Simulation summary

| Compound | Symmetry | System | expt. | Theory | Remark | Result |
|---|---|---|---|---|---|---|
| Au4In7Bi | Amm2 | - | - | PET-OMat-S (machine-learned potential) | without LO-TO splitting | highest zone-center phonon 133 cm⁻¹ |
| Na2Zn2SiSe | P4mm | -3% biaxial strain in the (001) plane | - | PBEsol | - | energy relative to the unstrained cell 11.91 meV/atom; mean in-plane stress, positive in tension -2.971 GPa |
| GaPbTe | R-3m | - | - | MS2 | doubtful: it includes the strain energy of another functional's geometry | formation energy 0.01 eV per atom |
| Mo4S6TeSe | - | 2D slab, -1.5% in-plane biaxial strain | - | PBE | doubtful | electron affinity 4.30 eV |
| Ba3Ti2SnO9 | Cmmm | - | - | PBEsol | doubtful: it includes the strain energy of another functional's geometry | formation energy -3.00 eV per atom |
| TaGeSi | I4mm | - | - | PBE | - | volume 15.6 Å³ per atom |
| ScLuAl2O6 | I-42m | - | - | MACE-MPA-0+D3(BJ) (machine-learned potential) | - | formation energy -3.44 eV per atom |
| As2S2Te | I41md | - | - | LDA | doubtful: it relaxed to a cell whose proportions differ from the given one's by over 8% | volume 23.4 Å³ per atom |
| high-temperature clinoenstatite (MgSiO3) | C2/c | +1% uniaxial strain along [010] | - | PBEsol | - | electron effective mass 0.43 electron masses |
| K2TaVO6 | P4/mmm | - | - | MACE-MPA-0 (machine-learned potential) | - | elastic constant C44 98.75 GPa; Poisson's ratio (Hill average) 0.233; longitudinal speed of sound in a polycrystal 7.733 km/s; transverse speed of sound in a polycrystal 4.561 km/s; elastic Debye temperature 650.8 K |
| GeC3O8 | C2 | (001) in-plane biaxial strain of +4.5% | - | r2SCAN | - | lattice constant a 6.186 Å; lattice constant b 6.172 Å; lattice constant c 5.894 Å; density 3.492 g/cm³; mean distance to the nearest neighbour 1.397 Å; shortest distance from C to its first shell of neighbours 1.359 Å |
| MnPt3O8 | C2/m | (001) in-plane biaxial strain of +1.5% | - | PBE | - | longest distance from Pt to its first shell of neighbours 2.048 Å; strain normal to the (001) plane -1.823 % |
| Y5AlP6 | P-6m2 | - | - | PET-MAD-S 1.6+D3(BJ) (machine-learned potential) | - | bulk modulus 69 GPa |
| Cu3Au-type PdCu3 | - | (001) in-plane biaxial strain of -4.5% | unstrained PdCu3 (Fm-3m): band gap = 0 eV (a metal, no gap) | PBE+D2 | - | calculated band gap 0.00 eV |
| rutile (TiO2) | - | (100) in-plane biaxial strain of +1.5% | unstrained TiO2 (rutile, P42/mnm): smallest direct gap = 3.2 eV | PBE | - | calculated smallest direct gap 1.851 eV |
| LiAsO2 | R-3m | - | - | PBE | - | formation energy -1.17 eV per atom |
| BN | P-6m2 | (0001) in-plane biaxial strain of -1.5% | - | rev-vdW-DF2 | - | energy relative to the unstrained cell 14.32 meV/atom; mean in-plane stress, positive in tension -17.60 GPa |
| CsAu3O2 | P-3m1 | - | - | PET-MAD-S 1.6 (machine-learned potential) | doubtful: it relaxed to a cell whose proportions differ from the given one's by over 8% | volume 25.0 Å³ per atom |
| ScCu4In3O8 | C2/m | +1.6% biaxial strain in the (001) plane, other dimensions held | - | PBE | - | electron effective mass 0.50 electron masses |
| hcp Cd | - | - | - | r²SCAN+D3(BJ) | doubtful | mean Fermi velocity 15.19 10⁵ m/s |
| PbZnSSe | P3m1 | keeping the CdZnSSe lattice | - | PET-OMat-S (machine-learned potential) | - | lowest optical phonon at the zone centre (negative if imaginary) -30.67 cm⁻¹ |
| Sb2Te3 | R-3m | external pressure of 4 GPa | Sb2Te3 (R-3m) at ambient pressure: volume = 31.97 Å³/atom (302 K, diffraction) | r²SCAN+D3(BJ) | - | volume 29.8 Å³ per atom |
| C11b TaNi2 | - | external pressure of 6 GPa | TaNi2 (Cr2Al type, I4/mmm) at ambient pressure: a = 3.16, c = 7.95 Å (X-ray powder diffraction) | PBE | - | lattice constant a 3.144 Å; lattice constant c 7.838 Å; density 12.79 g/cm³; mean distance to the nearest neighbour 2.578 Å; shortest distance from Ni to its first shell of neighbours 2.577 Å; longest distance from Ni to its first shell of neighbours 2.614 Å |
| NiPt | R-3m | ε_biax = +2% in the (0001) plane, all other strains zero | unstrained Ni0.5Pt0.5 (alloy, Fm-3m): ordered moment = 0.28 μB (for Ni, magnetic diffuse neutron scattering) | LDA | - | density of states within about 0.2 eV of the Fermi level 1.706 states/eV per atom; mean Fermi velocity 2.950 10⁵ m/s; spin polarisation near the Fermi level -66.97 %; largest spin moment on one atom 0.780 μB |